DFT results

With PBEsol, we obtain for C substituting for N (next to 2 In and 4 Sc) in ScInN2 in C2/m (1 in 16) (remark: doubtful: the moment doesn't fit the electron count, so bands are partly filled on this k-mesh) a calculated max. energy gap near E_F of 1.127 eV and a calculated energy gap between occupied and unoccupied states of 0.000 eV. With PBE, we obtain for Al2As2GaP in Cm, No. 8 a hole effective mass (harmonic mean over directions) of 0.218 m_e, a G_Hill of 42.70 GPa, a Hill Young's modulus E_H of 106.5 GPa, a highest Gamma-point phonon wavenumber of the calculated cell of 405.1 cm^-1 and an excess enthalpy over a mechanical mixture of Imm2 GaAl2P3 and Imm2 GaAl2As3 of 2.793 meV per atom. With PBE, we obtain for a (010) slab of barium strontium copper oxide (BaSrCuO3) in Imm2, No. 44 (8.1-Å-thick slab) an E_vac − E_CBM of 2.46 eV. Calculations on an As atom occupying a Se lattice site (site 1 of 4) in a sheet of GeS2Se4Sn2 (with 25% arsenic) with PBE+D3(BJ) (remark: doubtful) yield a total spin moment m_s of the cell of 0.000 μB and a maximum site-projected spin moment of 0.000 μB. As measured, BaIr2P2 (I4/mmm) has a volume of 19.58 Å³/atom (diffraction). Calculations on barium iridium phosphide (BaIr2P2) in I4/mmm, No. 139 with PET-OMAD-S (machine-learned potential) yield a volume per atom of 19.5 Å3/atom. Calculations on a sheet of As4SO2Se3 with PBE yield a nearest-neighbor distance averaged over all atoms of 2.226 Å, a thickness t measured between outermost atomic centres of 5.244 Å, a unit-cell parameter a of 3.534 Å, a unit-cell edge length b of 9.273 Å, a nearest-neighbor distance averaged over S atoms of 2.407 Å and a nearest-neighbor distance averaged over O atoms of 1.862 Å. Measurements on Pd3V (I4/mmm) find a volume of 14.34 Å³/atom (diffraction). Calculations on D022 Pd3V in I4/mmm, No. 139 with PBEsol yield a volume per atom of 14.1 Å3/atom. Calculations on a (100)-oriented intermetallic Ni3Fe surface in I4/mmm, No. 139 (7.1-Å-thick slab) with PBE yield a total magnetic moment per atom of 1.23 μB per atom.